crystal	space group	system	functional	result	lab value
CaSe3	Pc	-	HSE06 hybrid DFT	computed smallest valence-to-conduction band gap at the same k-point 1.238 eV; directional harmonic mean hole mass ⟨1/m_h*⟩⁻¹ 0.425 mₑ	-
MgCd2Zn5Te8	P3m1	-	HSE06 hybrid DFT	computed smallest valence-to-conduction band gap at the same k-point 1.895 eV	-
Pb3CdS2Se2	R-3m	-	HSE06 hybrid DFT	computed smallest valence-to-conduction band gap at the same k-point 1.081 eV	-
tetragonal Ga3AlN4	I-42m	under uniaxial strain of -4.5% in the [001] direction, other dimensions fixed	HSE06 hybrid DFT	computed smallest valence-to-conduction band gap at the same k-point 3.906 eV	Ga3AlN4 (alloy, P63mc): band gap = 3.95 eV (film, 106 nm, 300 K, spectroscopic ellipsometry)